Crystal, Symmetry, Case, observed, Method, Calculated band gap [eV]
trigonal ordered In0.75Ga0.25Se, P3m1, uniaxially strained by -1% along [11-20], -, HSE06@PBE, 1.0
cubic LaAlO3, Pm-3m, "+3% uniaxial strain along [110], other dimensions held", "unstrained LaAlO3 (perovskite, R-3c): band gap 5.6 eV", PBE+D3(BJ), 3.1
NbMoO5, Amm2, +2.4% biaxial strain in the (001) plane, -, DFT (PBEsol), 0.0
tetragonal In2AlP3, I-4m2, -, -, HSE03, 1.8
monoclinic CuAlCl2Br2, Cm, uniaxially strained by -1% along [010], "unstrained CuAlCl2Br2 (alloy, P-42c): optical gap 4.39 eV (diffuse reflectance onset)", PBE+D3(BJ), 1.6
orthorhombic AlTaO4, Cmc21, -, -, DFT (PBEsol), 3.4
trigonal ordered InAs0.5Sb0.5, P3m1, at p = 3 GPa, "InAs0.5Sb0.5 (alloy, zinc blende, F-43m): band gap 0.11 eV (film, 5 K, magneto-infrared transmission)", AM05, 0.0
rhombohedral NaClF2, R-3m, -, -, PBE+SOC, 2.6
Sb2OTe2, -, "freestanding sheet, under an in-plane biaxial strain of -0.75%", -, DFT (PBE), 0.8
Pb4SeTe3, C2/m, -, -, HSE06@PBE, 1.0
trigonal Zn3SSeTe, P3m1, biaxially strained by -1.5% in the (11-20) plane, -, vdW-DF-cx, 0.5
cubic PbCaZrTiO6, F-43m, -, -, hybrid DFT (HSE06), 4.0
Si2N2O, Cmc21, -1% uniaxial strain along [100], -, GLLB-SC, 8.0
rhombohedral Bi3AlO6, R3, biaxially strained by -3% in the (0001) plane, -, WC, 2.4
orthorhombic Y3TaO7, Cmcm, at p = 8 GPa, -, DFT (PBEsol), 3.4
PdO, P42/mmc, on the lattice of NiO, "PdO (phase not stated): band gap 0.8 eV (approximate, p-type)", DFT (LDA), 0.0